In experiments on PtSn (P63/mmc), the volume is 19.81 Å³/atom (diffraction). HISS gives NiAs-type PtSn a mean atomic volume of 19.9 Å3/atom.
In the lab, unstrained SiC (8-layer polytype, P63mc) shows a volume of 10.34 Å³/atom (diffraction). GFN1-xTB (tight binding) predicts that 8H-SiC (uniaxially strained by +3% along [0001]) has a mean atomic volume of 11.5 Å3/atom.
HISS predicts that ordered Ta0.8Nb0.2N in P-6m2 has a mean atomic volume of 10.6 Å3/atom.
DFT (PBEsol) predicts that V3Mo2 in Fmmm has a mean atomic volume of 13.8 Å3/atom.
Experiment gives KCaCO3F (P-6m2) a volume of 14.34 Å³/atom (295 K, diffraction). SevenNet-0 (machine-learned potential) predicts that KCaCO3F in P-6m2 has a mean atomic volume of 14.9 Å3/atom.
DFT-LDA gives Nb2InC in R-3m a mean atomic volume of 15.3 Å3/atom.
SCAN+rVV10 gives BiSbS2F2 in Pmn21 a mean atomic volume of 18.5 Å3/atom.
DFT (PBEsol) gives HgSnSe in P3m1 a mean atomic volume of 26.4 Å3/atom.